Calculated properties

rev-vdW-DF2 gives FeMnSeTe (Pmm2) a heat of formation of -0.18 eV per atom. DFT-LDA predicts that SiGe3C4 (P-43m) (biaxially strained by +1.5% in the (111) plane) has an atomic volume of 11.6 Å³/atom. DFT (r2SCAN) predicts that TiWO4 (Pmn2_1) (remark: doubtful: the average over energy may be far from the value at the Fermi level itself, and can even change the other way) has a N(E) within ~0.4 eV of EF of 0.387 states/eV per atom. hybrid DFT (HSE06) gives PbHfBa2O6 (P4/mmm) a computed lowest direct bandgap of 2.033 eV. DFT (PBEsol) predicts that GaIn3P4 (P-43m) (-3.6% uniaxial deformation along [110]) has a lowest optical phonon frequency at Γ (imaginary shown as negative) of 61.74 1/cm. When GaS (3-layer polytype, R-3m) is measured, the band gap is 2.55 eV (film, room-temperature photoluminescence). DFT-LDA predicts that gallium monosulfide (R-3m) (+2.4% biaxial (0001) strain at constant perpendicular cell length) has a computed E_gap of 0.98 eV. DFT (PBEsol) predicts that Sn2CuAu (P-3m1) (-1.5% uniaxial deformation along [0001]) has an average lateral strain of 0.436 %. DFT (r2SCAN) gives Ir2Ni (P-3m1) (on the lattice of Co2Ni) an average nearest-neighbour interatomic distance of 2.410 Å and a mean Ir-site bond distance (CN = 12) of 2.482 Å. MACE-MPA-0 (machine-learned potential) gives TiNb2HfSi8 (Amm2) an atomic volume of 15.1 Å³/atom. DFT (PBE) gives HfZr2O6 (P-3m1) (at a pressure of 2.5 GPa) a lowest optical phonon frequency at Γ (imaginary shown as negative) of 90.86 1/cm. PET-MAD-S 1.6 (machine-learned potential) predicts that AlGaNP (Pmm2) (biaxially strained by +0.5% in the (001) plane) has an atomic volume of 15.2 Å³/atom. PET-OMAD-S (machine-learned potential) gives Mo2WC3 (P-6m2) a heat of formation of -0.23 eV per atom. DFT (r2SCAN) gives NiPt7Ge3Si5 (Pm) a N(E) within ~0.4 eV of EF of 0.257 states/eV per atom. DFT (PBEsol) predicts that GaIn3N4 (Amm2) has an atomic volume of 14.4 Å³/atom. DFT (PBEsol) predicts that Hg2SSe (P3m1) has an atomic volume of 27.1 Å³/atom. DFT (PBE) predicts that Al3Cu (Cmmm) has a N(E) within ~0.2 eV of EF of 0.344 states/eV per atom. DFT (PBE) gives lanthanum lutetium oxide (P3m1) (at a pressure of 4 GPa) a lowest optical phonon frequency at Γ (imaginary shown as negative) of 99.49 1/cm and an average high-frequency dielectric constant of 4.538. RPBE predicts that SnSiC2 (P3m1) has a conduction-band effective mass of 0.41 m0. DFT (PBEsol) gives calcium dibromide (Pnnm) (in the unit cell of CaCl2) an average high-frequency dielectric constant of 3.679 and a mean long-wavelength refractive index of 1.918. DFT-LDA gives Y2Mg3As4 (P-43m) (remark: without LO-TO splitting) a highest optical phonon frequency at Γ of 322 1/cm. Experiment gives unstrained Rh3Hf (Cu3Au type, Pm-3m) a band gap of 0 eV (a metal, no gap). r²SCAN+SOC gives Rh3Hf (Pm-3m) (biaxially strained by -1.2% in the (001) plane) a computed E_gap of 0.00 eV. DFT (PBEsol) predicts that C2Ge5Si5 (Pm) has a mean C-site bond distance (CN = 4) of 2.111 Å. DFT (r2SCAN) predicts that TaLaSr2O6 (R-3) has a computed E_gap of 4.22 eV. rSCAN predicts that rocksalt lutetium monosulfide (Fm-3m) (biaxially strained by -3% in the (110) plane) has a ΔE vs. the undeformed cell of 22.61 meV/atom and a mean biaxial stress (tension positive) of -6.618 GPa.